Crystal & Space group & Case & Theory & Remark & Result & observed \\
\hline
CaPd4O8 (calcium palladium oxide) & R-3m, #166 & -3% (0001) biaxial strain & DFT-PBEsol & doubtful: the average over energy may be far from the value at the Fermi level itself, and can even change the other way & DOS within ~0.4 eV of EF 0.797 states/eV per atom & - \\
Ru8Ir4AlTaTi2 & Fmm2, #42 & - & DFT (r2SCAN) & - & DOS within ~0.4 eV of EF 1.009 states/eV per atom & - \\
FeTi2S4 & Fd-3m & at 4 GPa & DFT (r2SCAN) & - & DOS within ~0.4 eV of EF 0.687 states/eV per atom; spin polarization near the Fermi level 9.40 %; largest local magnetic moment (spin contribution) 2.650 μB & - \\
LaCuS3 (lanthanum copper sulfide) & R-3c, #167 & - & DFT (LDA) & - & DOS within ~0.4 eV of EF 0.398 states/eV per atom & - \\
SnHfSe2Te2 & P3m1, #156 & - & MGGAC & doubtful: the average over energy may be far from the value at the Fermi level itself, and can even change the other way & DOS within ~0.4 eV of EF 0.116 states/eV per atom & - \\
Cr4CP3 & C2, #5 & under 12 GPa pressure & DFT-PBEsol & - & DOS within ~0.4 eV of EF 0.620 states/eV per atom & - \\
intermetallic MoIr & Pnma, #62 & -2% axial strain in the [001] direction & DFT-PBEsol & - & DOS within ~0.4 eV of EF 0.758 states/eV per atom; E(ε) − E(0) 9.075 meV per atom; uniaxial stress (tension positive) -9.593 GPa & - \\
intermetallic Sc3CoRh2Pt6 & C2/m, #12 & -3.6% (001) biaxial strain & DFT-PBEsol & - & DOS within ~0.4 eV of EF 0.818 states/eV per atom; spin polarization near the Fermi level -13.63 %; largest local magnetic moment (spin contribution) 1.156 μB; E(ε) − E(0) 62.93 meV per atom; avg. in-plane stress (+ = tension) -20.42 GPa & - \\
Hf2NiCu3AlGa & P3m1 & at 5 GPa & DFT (r2SCAN) & - & DOS within ~0.4 eV of EF 0.386 states/eV per atom & - \\
Sc3As2Se & P63/mmc & -1.5% uniaxial strain along [0001] & DFT-PBEsol & - & DOS within ~0.4 eV of EF 0.300 states/eV per atom; E(ε) − E(0) 1.757 meV per atom; uniaxial stress (tension positive) -1.869 GPa & - \\
V2NbS2Se4 & P3m1, #156 & NSP calculation & r2SCAN+D3(BJ) & doubtful: the average over energy may be far from the value at the Fermi level itself, and can even change the other way & DOS within ~0.4 eV of EF 0.738 states/eV per atom & - \\
Co & Fm-3m & spins parallel & hybrid DFT (HSE06) & - & DOS within ~0.4 eV of EF 0.406 states/eV per atom; spin polarization near the Fermi level -57.07 %; largest local magnetic moment (spin contribution) 1.867 μB & Co (cubic close-packed (fcc), nanocrystalline, Fm-3m): ordered moment 1.8 μB (film, 21.6 nm, for Co, 300 K, SQUID magnetometry) \\
La4ZnAg2Ga & R-3m & R-3m order with 50% unlike pairs & BEEF-vdW & - & DOS within ~0.4 eV of EF 1.045 states/eV per atom & - \\
C4H12AuN2O6 & C2/c & on the lattice of C4H12CuN2O6 & vdW-DF-cx & - & DOS within ~0.4 eV of EF 0.111 states/eV per atom & - \\
In8AsPS4 & Amm2, #38 & - & vdW-DF-C09 & - & DOS within ~0.4 eV of EF 0.247 states/eV per atom & - \\
SnGePb4 & P-3m1 & at 1 GPa & DFT-PBEsol & - & DOS within ~0.4 eV of EF 0.285 states/eV per atom & - \\
RaCrS2 (radium chromium sulfide) & P4/nmm, #129 & ferromagnetic order & DFT (r2SCAN) & - & DOS within ~0.4 eV of EF 0.189 states/eV per atom; spin polarization near the Fermi level 99.63 %; largest local magnetic moment (spin contribution) 3.522 μB & - \\
UNi2Ge2 (uranium nickel germanide) & I4/mmm, #139 & - & DFT-PBEsol & - & DOS within ~0.4 eV of EF 1.665 states/eV per atom; largest local magnetic moment (spin contribution) 1.789 μB & - \\
ordered Sr2InZn3Sn1.5Ge2.5 & Fmm2, #42 & -0.75% (001) biaxial strain & hybrid DFT (HSE06) & doubtful & DOS within ~0.4 eV of EF 0.150 states/eV per atom & - \\
intermetallic FePd2Au & P4/mmm, #123 & ++− spin pattern & DFT (LDA) & - & DOS within ~0.4 eV of EF 0.836 states/eV per atom; spin polarization near the Fermi level -10.75 %; largest local magnetic moment (spin contribution) 2.913 μB; total energy with respect to the ferromagnetically initialised state 91.79 meV per Fe atom & - \\
ordered Sr2Cu3Al0.5Ga0.5 & Fmm2, #42 & - & DFT-PBEsol & - & DOS within ~0.4 eV of EF 0.561 states/eV per atom & - \\
intermetallic Hf2MnCo3 & P63/mmc, #194 & - & DFT (LDA) & not the ground state & DOS within ~0.4 eV of EF 1.157 states/eV per atom; largest local magnetic moment (spin contribution) 0.000 μB & - \\
Ga3Au3S3Te2Se & Cm, #8 & - & DFT-PBEsol & - & DOS within ~0.4 eV of EF 0.256 states/eV per atom & - \\
intermetallic Nb3Mo2Ru & Cmmm, #65 & -1.5% (001) biaxial strain & DFT (r2SCAN) & - & DOS within ~0.4 eV of EF 0.532 states/eV per atom; E(ε) − E(0) 11.80 meV per atom; avg. in-plane stress (+ = tension) -7.439 GPa & - \\